Q: What does optB86b-vdW give for PbSnZn₂Sb₄ (space group I4̄, #82) (at 6 GPa)?
A: The electronic density of states near the Fermi level (within about 0.2 eV) is 0.074 states/eV per atom.

In the lab, TaAs (I41md) shows a = 3.437, c = 11.646 Å (tetragonal NbAs-type, 300 K, powder XRD).
Task: estimate the r2SCAN result for TaAs (space group I4₁md, #109).
Answer: lattice constant a 3.441 angstrom, c-axis length 11.72 angstrom, calculated density 12.24 g/cm³ and ⟨d_NN⟩ 2.610 angstrom